When Hf2GeSiO8 (I-4m2) (on the lattice of Hf2SnSiO8) is calculated with PBEsol+U, the electron effective mass m* is 0.51 m0. When rock-salt CaS is calculated with DFT (PBEsol), the static relative permittivity is 12. Experiment gives CaS (Fm-3m) a static permittivity of 9.3. When PbSiGe2 (P3m1, #156) (uniaxial strain ∥ [0001]: -2.25%, transverse dimensions constant) is calculated with r²SCAN+rVV10, the electronic DOS in a window of about ±0.2 eV centered on the Fermi energy is 0.091 states/eV per atom. We ran PBEsol+D3(BJ) on Bi2O2Se (I4/mmm, #139) (uniaxial strain ∥ [001]: -2.4%, transverse dimensions constant) and found that its calculated minimum vertical band gap is 1.469 eV. When In3Ga2AlAs6 (Cm, #8) is calculated with PET-OMAD-S (machine-learned potential), the arithmetic mean of the Voigt and Reuss shear moduli is 28.99 GPa and the Young's modulus (Voigt–Reuss–Hill average) is 74.58 GPa. When fluorite PrO2 (Fm-3m) (at 4 GPa) is calculated with DFT (PBEsol), the volume is 13 Å3/atom. Measurements on PrO2 (Fm-3m) at ambient pressure find a volume of 13.08 Å³/atom (diffraction). We ran PBEsol0 on W2S3Se (P3m1) (at 3 GPa) and found that its calculated band gap is 1.7 eV. When AgInBi (Imm2) (-1% uniaxial strain along [010]) is calculated with r²SCAN+rVV10, the calculated band gap is 0.0 eV. When Pt5PdGe2Si (Amm2, #38) (under 6 GPa) is calculated with PET-OMAD-S (machine-learned potential), the volume is 14 Å3/atom. When ScTaNb2Mn2 (Imm2, #44) (ε_biax = -1% in the (001) plane) is calculated with RPBE, the calculated band gap is 0.0 eV. We ran DFT (PBE) on GaAlAs2 (P3m1, #156) and found that its volume is 24 Å3/atom. We ran DFT (PBEsol) on NaSnN (P63mc) (-2% uniaxial strain along [0001]) and found that its average lateral strain is 0.184 %.